Calculated properties

Ga3In3P4As2 in C222 (periodic 2/2 multilayer) was studied in HSE06, where its density equals 4.811 g/cm³, its mean distance to the nearest neighbour equals 2.465 Å, its lattice constant a equals 5.734 Å, its lattice constant b equals 17.23 Å, its lattice constant c equals 11.56 Å and its mean distance from In to its 4 nearest neighbours equals 2.557 Å.
A 2D sheet of BSe (bilayer, one layer rotated by 180°, Se at the hollow site) was studied in HSE06+D3 (remark: doubtful: two programs disagree under rVV10), where its spacing of the two layers' centres equals 7.388 Å.
ZnSnAsP in I212121 (1 + 1 superlattice) was studied in GLLB-SC, where its electron effective mass equals 0.05 m_e.
Within MACE-MPA-0 (machine-learned potential), PtIrSi2 in Pmc21 (periodic 1/1 multilayer) is found to have a shear modulus (Hill average) of 87.43 GPa, a Young's modulus (Hill average) of 230.0 GPa, a highest zone-centre vibration of the computed cell of 408.8 cm⁻¹, a Poisson's ratio (Hill average) of 0.315, a longitudinal speed of sound in a polycrystal of 5.113 km/s and a transverse speed of sound in a polycrystal of 2.655 km/s.
Within HSEsol, MgP2 in I4122 is found to have a volume of 21 Å³/atom.
AuAgTi6 in Pm-3 (periodic 1/1 multilayer) was studied in WC, where its density of states within about 0.4 eV of the Fermi level equals 1.210 states/eV per atom.
AuCa2N in Cmcm was studied in SG4, where its volume equals 19 Å³/atom. In the lab, it shows a volume of 19.89 Å³/atom (diffraction).
D03 Fe3Ga in Fm-3m was studied in PBEsol, where its density of states within about 0.4 eV of the Fermi level equals 0.992 states/eV per atom, its spin polarisation near the Fermi level equals -24.51 % and its largest spin moment on one atom equals 2.412 μB. Experimentally, Fe3Ga (Fm-3m) has an ordered moment of 1.7 μB (for Fe).
Within PBEsol, TiTa in P-6m2 (periodic 1/1 multilayer) is found to have a density of states within about 0.4 eV of the Fermi level of 1.415 states/eV per atom.
Within PBEsol, BaMgSbH in P4/nmm is found to have a volume of 24 Å³/atom.
VCoNiSi3 in R3m was studied in SevenNet-l3i5 (machine-learned potential), where its bulk modulus equals 204 GPa.
NiCuNb in Imma (periodic 1/1 multilayer) was studied in PBEsol, where its formation energy equals 0.0 eV/atom.